DFT results

We ran LDA on monoclinic TaAu5 intermetallic in C2/m ((001) plane strained biaxially by +1.5%) and found that its electronic density of states near the Fermi level (within about 0.2 eV) is 0.477 states/eV per atom, its ΔE vs. the undeformed cell is 5.612 meV atom⁻¹ and its mean in-plane normal stress in the tension-positive convention is 3.520 GPa.

We ran BLYP on hexagonal nickel nitride Ni3N in P6_322 ((10-10) plane strained biaxially by +2.4%) and found that its electronic density of states near the Fermi level (within about 0.2 eV) is 0.611 states/eV per atom.

When tetragonal manganese antimonide MnSb2 in I4/mcm is calculated with HSE06, the volume is 23.0 Å^3/atom.

In experiments on MoPbO4 (I41/a) at ambient pressure, the volume is 14.90 Å³/atom (diffraction). When wulfenite (MoPbO4) in I4_1/a (under an applied pressure of 3 GPa) is calculated with r2SCAN, the volume is 14.4 Å^3/atom.

When rhombohedral AlGa5P2As4 in R3 is calculated with SevenNet-0 (machine-learned potential), the minimum optical phonon frequency ω_min at the Γ point (imaginary modes negative) is 74.50 cm-1.

We ran PET-MAD-S 1.6 (machine-learned potential) on rhombohedral Sr2CuZn intermetallic in R3m (uniaxially strained by +2.4% along [11-20]) (remark: without LO-TO splitting) and found that its highest Γ-point phonon frequency is 166 cm-1.

When tetragonal potassium sodium indium silicide KNaIn2Si2 in P4mm is calculated with HSE06, the electronic density of states near the Fermi level (within about 0.2 eV) is 0.125 states/eV per atom.

We ran PBE0+SOC on rhombohedral Sr4N2HI in R-3m (in the Ba4N2HI lattice) and found that its theoretical band gap E_g is 3.07 eV.

When tetragonal Ga2Cu2Ir2TiHf in P-4m2 is calculated with PBEsol, the elastic stiffness coefficient c33 is 204.1 GPa, the elastic stiffness coefficient c44 is 66.69 GPa, the Voigt-Reuss-Hill Poisson ratio ν_VRH is 0.422, the polycrystalline longitudinal sound velocity is 4.308 km s⁻¹, the transverse sound velocity v_t of the polycrystalline aggregate is 1.586 km s⁻¹ and the Debye temperature derived from elastic moduli is 220.1 K.

We ran PET-OMAD-S (machine-learned potential) on orthorhombic PtAu intermetallic in Pmma and found that its minimum optical phonon frequency ω_min at the Γ point (imaginary modes negative) is 40.41 cm-1.

We ran PBEsol on monoclinic ThAgLiTl2O4 in Cm and found that its E_form is -1.72 eV per atom.

We ran SCAN+rVV10 on half-Heusler ScPtSb in F-43m (-2% biaxial strain in the (110) plane) and found that its volume is 20.3 Å^3/atom.

We ran HSE06 on rhombohedral Sr4P2BrI in R-3m and found that its E_form is -1.67 eV per atom.

When Sr2LaTaO6 in C2/m is calculated with MACE-MPA-0 (machine-learned potential), the shear modulus (VRH average) is 45.75 GPa, the Hill Young's modulus E_H is 121.9 GPa, the Voigt-Reuss-Hill Poisson ratio ν_VRH is 0.333, the polycrystalline longitudinal sound velocity is 5.376 km s⁻¹, the transverse sound velocity v_t of the polycrystalline aggregate is 2.693 km s⁻¹ and the Debye temperature derived from elastic moduli is 360.2 K.

When triclinic PtSe2I6 in P-1 is calculated with rVV10, the E_form is -0.39 eV per atom.

We ran r2SCAN on orthorhombic magnesium cadmium zinc sulfide Mg2CdZnS4 in Amm2 and found that its volume is 22.5 Å^3/atom.

We ran rVV10 on orthorhombic RuNO2F6 in Cmmm and found that its E_form is -1.39 eV per atom.

When orthorhombic SnGeSiN4 in Imma is calculated with r2SCAN, the hole conductivity effective mass (directional harmonic mean) is 0.626 m_e.

When tetragonal ZrIn2Ga intermetallic in I4/mmm is calculated with r2SCAN, the basal-plane ρ_e-ph at 300 K is 11.20 uOhm cm, the 300 K lattice-scattering resistivity along c is 11.88 uOhm cm, the dimensionless electron–phonon coupling λ_el-ph is 0.220 and the electron MFP at 300 K is 16.22 nm.

When La2Co2Al in Immm is calculated with PBEsol, the minimum optical phonon frequency ω_min at the Γ point (imaginary modes negative) is 77.01 cm-1.

We ran r2SCAN on KTl2TaO4 in Cm (-1.5% biaxial strain in the (001) plane, other dimensions held) (remark: without LO-TO splitting) and found that its highest Γ-point phonon frequency is 853 cm-1.

When In2AlAs2Sb in Imm2 is calculated with r²SCAN+D4 (remark: doubtful: it includes the strain energy of another functional's geometry), the E_form is -0.34 eV per atom.

When rhombohedral Sc2CS in R3m ((0001) plane strained biaxially by -1%) is calculated with PBEsol, the ΔE vs. the undeformed cell is 3.177 meV atom⁻¹ and the mean in-plane normal stress in the tension-positive convention is -3.163 GPa.

We ran HSE06 on orthorhombic Sc2Ru2Al intermetallic in Immm and found that its volume is 17.5 Å^3/atom.